Calculated properties

crystal; space group; case; functional; remark; result; expt.
In2SbBr; P-6m2, #187; at 1 GPa; PBE+D4; -; calculated electronic band gap 0.00 eV; -
GaSc3N4; Pmmm, #47; -; DFT-LDA; doubtful: it includes the strain energy of another functional's geometry; formation energy -2.01 eV atom⁻¹; -
SnPbSTe; R3m; -; rev-vdW-DF2; -; "theoretical density 5.350 g cm⁻³; mean nearest-neighbour distance 2.852 Å; unit cell dimension a 4.126 Å; lattice parameter c 30.67 Å; average distance from the Sn site to its 3 nearest neighbors 2.711 Å"; -
silver nitrate; R-3c, #167; -; DFT (PBEsol); -; "lowest zone-center optical phonon frequency (negative if imaginary) 20.37 1/cm; average ε_∞ 4.228; n_∞ (orientational average) 2.056"; AgNO3 (Pbca): refractive index = 1.729 (at 589 nm)
VCaSrO4; I4mm, #107; -; DFT (PBE); -; net spin moment 0.12 Bohr magnetons per atom; -
Mo4S3Te5; Cm, #8; -3.6% uniaxial strain along [010]; optB88-vdW; -; hole eff. mass (directional harmonic avg.) 1.146 m0; -
Ti5Te2Se2; C2/m, #12; -3.6% biaxial strain in the (100) plane; DFT (PBEsol); -; "unit cell dimension a 13.81 Å; length of lattice vector b 3.412 Å; lattice parameter c 9.204 Å; theoretical density 6.654 g cm⁻³; mean nearest-neighbour distance 2.588 Å; shortest Te–X distance (X in the first shell) 2.728 Å"; -
AlLuSc2O6; R3, #146; -; DFT (PBE); without LO-TO splitting; highest phonon wavenumber at q = 0 (without LO–TO splitting) 632 1/cm; -
In2Ag2SeS3; C2, #5; -; PET-MAD-S 1.6 (machine-learned potential); -; formation energy -0.57 eV atom⁻¹; -
gamma-copper(I) iodide; F-43m, #216; -; DFT (PBEsol); -; calculated electronic band gap 1.19 eV; band gap = 2.95 eV
AgAlCl2Br2; Cm; -; PET-OMAD-S+D3(BJ) (machine-learned potential); -; atomic volume 22.8 Å^3/atom; -
MoTaSe2Te2; P-6m2, #187; -; PBE+D3(BJ); -; lowest zone-center optical phonon frequency (negative if imaginary) 28.10 1/cm; -
TiHfPb2O6; Fm-3m, #225; -; SevenNet-l3i5 (machine-learned potential); -; "polycrystalline shear modulus in the Voigt-Reuss-Hill approximation 58.46 GPa; Young's modulus (Voigt–Reuss–Hill average) 157.1 GPa; elastic modulus C11 291.6 GPa; elastic modulus C12 105.9 GPa; elastic modulus C44 42.51 GPa"; -
AlN; P63/mmc; +0.75% uniaxial strain along [11-20]; PBEsol+D3; without LO-TO splitting; highest phonon wavenumber at q = 0 (without LO–TO splitting) 794 1/cm; AlN (F-43m): highest zone-centre phonon = 646 cm⁻¹ (film, infrared spectroscopic ellipsometry)
CoAu2InSb; P3m1; -; SevenNet-l3i5 (machine-learned potential); -; "elastic modulus C11 73.60 GPa; elastic modulus C12 128.2 GPa; elastic modulus C13 58.64 GPa; elastic modulus C33 53.17 GPa; elastic modulus C44 7.06 GPa"; -
SiSn; Pm-3m, #221; -; optB88-vdW; doubtful: it includes the strain energy of another functional's geometry; formation energy 0.53 eV atom⁻¹; -